CuGaO2 in C2/m by HSE06 -> crystallographic density Dx 6.211 g cm⁻³, ⟨dNN⟩ 1.893 Å, average distance from Ga to its 6 nearest neighbors 1.994 Å; vs expt.: CuGaO2 (R-3m): density = 6.034 g/cm³ (X-ray)
BaCaO2 in P63/mmc by r2SCAN -> crystallographic density Dx 5.136 g cm⁻³, ⟨dNN⟩ 2.518 Å, lattice parameter a 3.586 Å, c lattice constant 12.16 Å, ⟨dNN⟩ (O site, 6-fold coordination) 2.573 Å
Ti4Ru3Be in Im-3m by PBEsol -> crystallographic density Dx 7.555 g cm⁻³, ⟨dNN⟩ 2.620 Å, lattice parameter a 6.050 Å, average distance from Be to its 8 nearest neighbors 2.620 Å, average distance from Ru to its 8 nearest neighbors 2.620 Å
NiO in P3m1 by r2SCAN -> crystallographic density Dx 5.624 g cm⁻³, ⟨dNN⟩ 1.917 Å, lattice parameter a 3.096 Å, ⟨dNN⟩ (Ni site, 4-fold coordination) 1.930 Å; vs expt.: NiO (bunsenite, Fm-3m): density = 6.809 g/cm³ (X-ray density)
ZrBaN2 in P4/nmm by r2SCAN -> crystallographic density Dx 5.831 g cm⁻³, ⟨dNN⟩ 2.236 Å, lattice parameter a 4.170 Å, c lattice constant 8.403 Å, ⟨dNN⟩ (Zr site, 5-fold coordination) 2.167 Å; vs expt.: a = 4.161, c = 8.392 Å (powder, diffraction)
AlTi2Ru3 in P-3m1 by r2SCAN -> crystallographic density Dx 8.399 g cm⁻³, ⟨dNN⟩ 2.583 Å, lattice parameter a 4.322 Å, c lattice constant 5.205 Å, average distance from Al to its 8 nearest neighbors 2.640 Å, average distance from Ti to its 8 nearest neighbors 2.629 Å
ordered In0.4Ga0.4Al0.2As0.8P0.2 in Cm by r2SCAN -> crystallographic density Dx 4.953 g cm⁻³, ⟨dNN⟩ 2.463 Å, lattice parameter a 21.31 Å, lattice constant b 4.092 Å, c lattice constant 5.802 Å, β (conventional cell) 105.7 deg
CdZnRuTi3 in I4/mmm by PBEsol -> crystallographic density Dx 7.432 g cm⁻³, ⟨dNN⟩ 2.706 Å, lattice parameter a 4.348 Å, c lattice constant 19.97 Å, average distance from Zn to its 8 nearest neighbors 2.796 Å, average distance from Cd to its 8 nearest neighbors 2.796 Å
ordered Ga0.5Al0.5N in P3m1 by r2SCAN -> crystallographic density Dx 4.743 g cm⁻³, ⟨dNN⟩ 1.906 Å, lattice parameter a 3.145 Å, c lattice constant 5.096 Å, minimum Ga–neighbor distance d_min 1.934 Å
GaAuLi2 in F-43m by r2SCAN -> crystallographic density Dx 7.920 g cm⁻³, ⟨dNN⟩ 2.673 Å, lattice parameter a 6.174 Å, ⟨dNN⟩ (Ga site, 8-fold coordination) 2.673 Å; vs expt.: a = 6.188 Å (diffraction)
Pb3HgS3Te in Pmm2 by r2SCAN -> crystallographic density Dx 7.612 g cm⁻³, ⟨dNN⟩ 2.816 Å, lattice parameter a 4.330 Å, lattice constant b 5.867 Å, c lattice constant 8.982 Å, ⟨dNN⟩ (Pb site, 4-fold coordination) 2.940 Å
CuAu4Si in Cmmm by r2SCAN -> crystallographic density Dx 15.32 g cm⁻³, ⟨dNN⟩ 2.659 Å, lattice parameter a 4.183 Å, lattice constant b 10.86 Å, c lattice constant 4.195 Å, ⟨dNN⟩ (Si site, 12-fold coordination) 2.764 Å
OsCuLa2Si6 in Amm2 by r2SCAN -> crystallographic density Dx 6.452 g cm⁻³, ⟨dNN⟩ 2.538 Å, lattice parameter a 6.070 Å, lattice constant b 6.092 Å, c lattice constant 9.746 Å, average distance from Cu to its 5 nearest neighbors 2.424 Å
In2Co6CN in Fm-3m by r2SCAN -> crystallographic density Dx 8.996 g cm⁻³, ⟨dNN⟩ 2.072 Å, lattice parameter a 7.662 Å, average distance from N to its 6 nearest neighbors 1.913 Å, average distance from C to its 6 nearest neighbors 1.919 Å
IrRuHfSi2 in I-4m2 by PBEsol -> crystallographic density Dx 11.56 g cm⁻³, ⟨dNN⟩ 2.465 Å, lattice parameter a 3.995 Å, c lattice constant 9.506 Å, ⟨dNN⟩ (Ir site, 4-fold coordination) 2.346 Å
Sn4PbSe5 in R-3m by r2SCAN -> crystallographic density Dx 6.458 g cm⁻³, ⟨dNN⟩ 3.017 Å, lattice parameter a 4.277 Å, c lattice constant 52.42 Å, ⟨dNN⟩ (Se site, 6-fold coordination) 3.025 Å